Calculated properties

Calculations on Ta<sub>2</sub>MnB<sub>4</sub> [Immm] with r²SCAN yield a bulk modulus of 250 GPa.
With r²SCAN, we obtain for Re2C [P63/mmc] a bulk modulus of 426 GPa. Measurements on Re2C (P63/mmc) find a bulk modulus of 375 GPa (single crystal, single-crystal XRD under compression).
With r²SCAN, we obtain for Sr3LaTa3Nb6Te3O36 [P-3m1] a bulk modulus of 95 GPa.
With r2SCAN+rVV10, we obtain for P<sub>2</sub>O<sub>5</sub> [P2<sub>1</sub>/m] a bulk modulus of 34 GPa. As measured, P2O5 (amorphous) has a bulk modulus of 25.3 GPa.